Calculations on a neutral Te vacancy (site 5 of 8) in Hg2Cd5MgTe8 (Pm) (32-atom supercell, referenced to the pure elements) with LDA yield a formation energy of 0.87 eV.
With r2SCAN+SOC, we obtain for a neutral Rh vacancy in RhMg2Ca (Pnma) (supercell of 32 atoms) a density of states within about 0.4 eV of the Fermi level of 0.491 states/eV per atom.
Calculations on a neutral Tl self-interstitial in TlHgRbCl6 (P312) (27-atom supercell, referenced to the pure elements) with r²SCAN yield a formation energy of -0.40 eV.
With optB88-vdW, we obtain for Hf5In (P4/mmm) a density of states within about 0.4 eV of the Fermi level of 1.095 states/eV per atom.
With rev-vdW-DF2, we obtain for Mo3NbSe4Te4 (P3m1) a density of states within about 0.4 eV of the Fermi level of 0.358 states/eV per atom.
Calculations on a (001) slab of CrBr2 (chromium(II) bromide) (P4_2/mnm) (3.7-Å-thick slab) with PBEsol+DMFT yield a largest lasting moment of a d shell in the paramagnet of 4.002 μB and a largest instantaneous moment of a d shell of 4.059 μB.
Calculations on Bi substituting for Pb (site 3 of 3) in Pb3HfZr2O9 (P3m1) (1 in 9) with optB88-vdW (remark: doubtful: it includes the strain energy of another functional's geometry) yield a substitution energy of 2.19 eV.
When undoped CoI2O6 (P21) is measured, the band gap is 3.7 eV (powder, optical absorption edge). With HSE06, we obtain for a N dopant on an O site (site 1 of 6) in CoI2O6 (P2_1) (substitution level 1/24) (remark: doubtful) a calculated widest gap near the Fermi level of 2.348 eV.